DFT results

tetragonal TiVCo2Bi2 in P-4m2, at the lattice parameters of TiVCo2Sb2; DFT (PBEsol); D(E) averaged from about 0.2 eV below to about 0.2 eV above E_F 0.742 states/eV per atom; spin polarization around the Fermi energy 87.52 %; maximum spin magnetic moment on a single atom 1.087 Bohr magnetons
tetragonal Nb2PtNi in P4/mmm; r2SCAN meta-GGA; D(E) averaged from about 0.2 eV below to about 0.2 eV above E_F 0.713 states/eV per atom; directionally averaged bare plasma frequency 6.428 eV; Drude plasma frequency for light polarized in the basal plane 6.472 eV; ħω_p,c 6.340 eV; ρ_0λ averaged over transport directions 7.817 10⁻¹⁶ Ω m²; product of resistivity and electron mean free path in the ab plane 7.701 10⁻¹⁶ Ω m²
Ti4C3N in Pm-3m; DFT (PBEsol); D(E) averaged from about 0.2 eV below to about 0.2 eV above E_F 0.222 states/eV per atom; isotropic shear modulus μ (Hill approximation) 207.7 GPa; polycrystalline Young's modulus (Hill) 499.0 GPa; elastic tensor component C11 585.8 GPa; elastic tensor component C12 124.3 GPa; elastic tensor component C44 193.7 GPa
tetragonal YCu4Zn2 in I4/mmm; DFT-LDA; D(E) averaged from about 0.2 eV below to about 0.2 eV above E_F 0.469 states/eV per atom
tetragonal ZrIn3 in I4/mmm, biaxially strained by +2.4% in the (001) plane; DFT (PBEsol); D(E) averaged from about 0.2 eV below to about 0.2 eV above E_F 0.426 states/eV per atom; average Fermi velocity 5.495 10⁵ m/s; E_strained − E_unstrained 14.20 meV atom⁻¹; average of the two in-plane principal stresses (tension taken as positive) 4.026 GPa
Sr2CuZn in R3m, +2.4% uniaxial strain along [11-20]; r²SCAN+SOC; D(E) averaged from about 0.2 eV below to about 0.2 eV above E_F 0.674 states/eV per atom; average Fermi velocity 5.140 10⁵ m/s
cubic perovskite SrFeO3, [001] axis strained uniaxially by +1.5%; HSE06 hybrid DFT; D(E) averaged from about 0.2 eV below to about 0.2 eV above E_F 0.079 states/eV per atom; spin polarization around the Fermi energy 100 %; maximum spin magnetic moment on a single atom 3.642 Bohr magnetons; E_strained − E_unstrained 1.673 meV atom⁻¹; uniaxial stress (tension positive) 3.093 GPa; vs measured: unstrained SrFeO3 (cubic perovskite, Pm-3m): ordered moment 2.7 μB (for Fe, spiral order, near-stoichiometric oxygen)
cubic YPd2Ga in Fm-3m; DFT (PBEsol); D(E) averaged from about 0.2 eV below to about 0.2 eV above E_F 0.499 states/eV per atom; average Fermi velocity 6.623 10⁵ m/s; elastic tensor component C11 146.0 GPa; elastic tensor component C12 112.8 GPa; elastic tensor component C44 -12.16 GPa; directionally averaged bare plasma frequency 5.728 eV
rhombohedral BaIrNiAu in R3m; DFT (PBEsol); D(E) averaged from about 0.2 eV below to about 0.2 eV above E_F 0.598 states/eV per atom; average Fermi velocity 3.263 10⁵ m/s; isotropic shear modulus μ (Hill approximation) 26.00 GPa; polycrystalline Young's modulus (Hill) 70.03 GPa; elastic tensor component C11 178.2 GPa; elastic tensor component C12 60.61 GPa
cubic V6PdSb in Pm-3; r2SCAN meta-GGA (remark: doubtful: two programs disagree under PBEsol); D(E) averaged from about 0.2 eV below to about 0.2 eV above E_F 0.996 states/eV per atom
rhombohedral SrIrGe2 in R-3m, biaxially strained by +0.75% in the (0001) plane; DFT (PBEsol); D(E) averaged from about 0.2 eV below to about 0.2 eV above E_F 0.623 states/eV per atom; average Fermi velocity 4.084 10⁵ m/s; E_strained − E_unstrained 1.545 meV atom⁻¹; average of the two in-plane principal stresses (tension taken as positive) 1.633 GPa
1T-VSe2, applied [1-100]–[11-20] shear of +1.5%; r²SCAN+D3(BJ); D(E) averaged from about 0.2 eV below to about 0.2 eV above E_F 0.453 states/eV per atom; average Fermi velocity 2.112 10⁵ m/s; spin polarization around the Fermi energy 80.70 %; maximum spin magnetic moment on a single atom 1.307 Bohr magnetons; E_strained − E_unstrained -0.546 meV atom⁻¹; shear stress component 0.006 GPa
orthorhombic PrInSe2 in Amm2; r2SCAN meta-GGA; D(E) averaged from about 0.2 eV below to about 0.2 eV above E_F 0.781 states/eV per atom; average Fermi velocity 1.267 10⁵ m/s; spin polarization around the Fermi energy 77.84 %; maximum spin magnetic moment on a single atom 2.045 Bohr magnetons
L10 FePt; r²SCAN+SOC; D(E) averaged from about 0.2 eV below to about 0.2 eV above E_F 0.612 states/eV per atom; maximum spin magnetic moment on a single atom 3.243 Bohr magnetons; max. abs. orbital moment on a single atom 0.059 Bohr magnetons; vs measured: ordered moment 2.8 μB (for Fe, by neutron diffraction, on a bulk sample)
cubic La6LuScO2 in Fm-3m, biaxially strained by +0.5% in the (001) plane; DFT (PBEsol); D(E) averaged from about 0.2 eV below to about 0.2 eV above E_F 0.855 states/eV per atom; E_strained − E_unstrained 0.430 meV atom⁻¹; average of the two in-plane principal stresses (tension taken as positive) 0.525 GPa
Al5N2P2Sb in R3m, +0.75% uniaxial strain along [11-20]; DFT-LDA (remark: doubtful); D(E) averaged from about 0.2 eV below to about 0.2 eV above E_F 0.207 states/eV per atom
tetragonal RbF2 in I4/mmm, at the lattice parameters of CsF2; r2SCAN meta-GGA; D(E) averaged from about 0.2 eV below to about 0.2 eV above E_F 1.335 states/eV per atom; average Fermi velocity 1.358 10⁵ m/s
hexagonal LuTaAs2 in P63/mmc; HSE06 hybrid DFT; D(E) averaged from about 0.2 eV below to about 0.2 eV above E_F 0.053 states/eV per atom; isotropic shear modulus μ (Hill approximation) 74.48 GPa; polycrystalline Young's modulus (Hill) 186.8 GPa; elastic tensor component C11 208.5 GPa; elastic tensor component C12 85.13 GPa; elastic tensor component C13 85.04 GPa
Zr2PtAu in P4/mmm; MS-PBEl (remark: doubtful: it relaxed to a cell whose proportions differ from the given one's by over 8%); D(E) averaged from about 0.2 eV below to about 0.2 eV above E_F 1.075 states/eV per atom; average Fermi velocity 4.851 10⁵ m/s
orthorhombic HfWAu8 in Cmmm; DFT-LDA; D(E) averaged from about 0.2 eV below to about 0.2 eV above E_F 0.533 states/eV per atom
NiGaAl in F-43m; HSE06 hybrid DFT; D(E) averaged from about 0.2 eV below to about 0.2 eV above E_F 0.328 states/eV per atom; average Fermi velocity 12.02 10⁵ m/s; isotropic shear modulus μ (Hill approximation) 48.38 GPa; polycrystalline Young's modulus (Hill) 128.0 GPa; elastic tensor component C11 182.0 GPa; elastic tensor component C12 89.50 GPa
tetragonal HfZr3Cu2 in P4mm, at the lattice parameters of HfZr3Au2; vdW-DF3-opt1; D(E) averaged from about 0.2 eV below to about 0.2 eV above E_F 0.669 states/eV per atom
CaMn2P2 in P-3m1; TPSS; D(E) averaged from about 0.2 eV below to about 0.2 eV above E_F 0.608 states/eV per atom; spin polarization around the Fermi energy 17.31 %; maximum spin magnetic moment on a single atom 2.134 Bohr magnetons; vs measured: ordered moment 4.2 μB (for Mn, give or take 0.5, at a low temperature, by neutron diffraction, on a single crystal)
orthorhombic Nb5Cr in Cmmm, biaxially strained by -1.2% in the (010) plane; r2SCAN meta-GGA; D(E) averaged from about 0.2 eV below to about 0.2 eV above E_F 1.256 states/eV per atom; E_strained − E_unstrained 2.272 meV atom⁻¹; average of the two in-plane principal stresses (tension taken as positive) -1.487 GPa